Calculated properties

Hf3Pd3Cu2AuIn3 (Imm2); r2SCAN; heat of formation: -0.51 eV/atom
Cd4Mg2Se5Te (Cm, #8); HSE06; heat of formation: -0.92 eV/atom
PSnW2 (P4mm, #99); r2SCAN; atomic volume: 16.6 Å3/atom
CdPbSe4Sn2 (P2/m, #10), +0.75% uniaxial strain along [100]; PET-MAD-S 1.6 (machine-learned potential); E(ε) − E(0): 0.241 meV/atom; σ_uniaxial (tensile > 0): 0.386 GPa
BaCa2P2 (P-3m1, #164); r2SCAN (remark: without LO-TO splitting); maximum zone-center phonon frequency (no LO-TO splitting): 249 1/cm
W3CuAl2 (P2/m); EAM (force field); atomic volume: 16.5 Å3/atom
Al5NbTi2 (Pmmm, #47); HSE12s; frequency of the lowest Γ-point optical mode (negative values denote imaginary frequencies): 167.9 1/cm
CoNi2Pt (P4/mmm, #123); SevenNet-0 (machine-learned potential); bulk modulus B_0: 210 GPa
MoPt2-type Pt2V (Immm, #71), -0.75% biaxial strain in the (010) plane; rev-vdW-DF2; atomic volume: 14.4 Å3/atom [measured: unstrained Pt2V (Immm): volume 14.39 Å³/atom (diffraction)]
CsH2PdRb (R3m, #160); rSCAN; computed direct band gap: 2.217 eV
GeRu2Zr (Fm-3m, #225); r2SCAN; isotropic aggregate V_P: 6.061 km/s; S-wave velocity of the polycrystalline material: 3.263 km/s; Debye temperature (elastic): 437.4 K
F3Lu (P-3m1, #164); r2SCAN; static k value: 10.2 [measured: F3Lu (Pnma): static permittivity 9.093 (along a, 295 K, polarized infrared reflectance)]
AlNaSe3SnTe (P1, #1); HSE06 (remark: doubtful: it includes the strain energy of another functional's geometry); NaAlSnSe4–NaAlSnTe4 mixing energy (I-4 endmembers as reference): 1.701 meV/atom
MoTa2Zr (P4/mmm, #123); PBEsol; c13: 127.8 GPa; c33: 214.0 GPa; c44: 38.30 GPa; direction-averaged ω_p: 6.041 eV; intraband plasma frequency ω_p (E ∥ ab): 6.423 eV; intraband plasma energy for polarisation parallel to the c axis: 5.195 eV
RhNiAl2 (Cmmm); WC; electronic DOS in a window of about ±0.2 eV centered on the Fermi energy: 0.531 states/eV per atom; average electron speed at the Fermi level: 5.086 10⁵ m/s
BiF4K (I4_1/amd, #141); HSE12s; frequency of the lowest Γ-point optical mode (negative values denote imaginary frequencies): -121.1 1/cm
MoRuTi2 (P4/mmm, #123); PBEsol (remark: without LO-TO splitting); maximum zone-center phonon frequency (no LO-TO splitting): 330 1/cm
HfPtS8Zr2 (C2/m, #12); PBEsol; G_H: 24.91 GPa; isotropic Young's modulus in the Voigt–Reuss–Hill (VRH) scheme: 62.35 GPa; isotropic Poisson ratio (VRH): 0.252; isotropic aggregate V_P: 3.771 km/s; S-wave velocity of the polycrystalline material: 2.172 km/s
BiMoSb (I4/mmm, #139), at 4 GPa; rVV10; relative volume change: -6.646 %
MgO (P4_2/mnm, #136), -0.5% uniaxial strain along [110]; PET-OMAD-S (machine-learned potential); E(ε) − E(0): 0.129 meV/atom; σ_uniaxial (tensile > 0): -0.634 GPa
Ca3GeSn2Te6 (P1, #1); r2SCAN; atomic volume: 32.3 Å3/atom
CoFI (P2_1/m, #11); HISS; computed band gap: 3.11 eV
CaH4Mg3P4 (P2, #3); r2SCANh; computed direct band gap: 2.523 eV
Ni10SiSn (C2/m, #12); PBEsol; atomic volume: 11.1 Å3/atom
CeMnGe (P4/nmm); PET-OMat-S (machine-learned potential); highest Γ-point phonon frequency of the simulation cell: 254.6 1/cm
CaLiRbSe2 (I-4m2, #119); TASK; harmonic mean of the directional hole effective masses: 1.927 mₑ
cotunnite HfO2 (Pnma, #62), -2.4% biaxial strain in the (001) plane; r2SCAN (remark: without LO-TO splitting); maximum zone-center phonon frequency (no LO-TO splitting): 720 1/cm [measured: unstrained HfO2 (monoclinic, P21/c): highest zone-centre phonon 774 cm⁻¹ (highest Raman-active mode, Raman spectroscopy)]
GaInPd2Sn2 (P-4m2, #115); HSE06; atomic volume: 21.1 Å3/atom
Cs2FO3Sb (I4mm, #107); r2SCAN; harmonic mean of the directional hole effective masses: 1.473 mₑ
chalcopyrite AgAlTe2, at 2 GPa; PBEsol+D3(BJ); computed direct band gap: 1.212 eV [measured: AgAlTe2 (I-42d) at ambient pressure: band gap 2.27 eV (300 K, room-temperature measurement quoted from Tell et al.)]
AlHKSb (R3m, #160); r2SCAN; mean high-frequency relative permittivity: 6.072; long-wavelength index of refraction (isotropic average): 2.464; linear birefringence (e-ray index minus o-ray index): -0.625
CuGaSe4Si (I-4, #82); LDA; conduction-band effective mass: 0.16 mₑ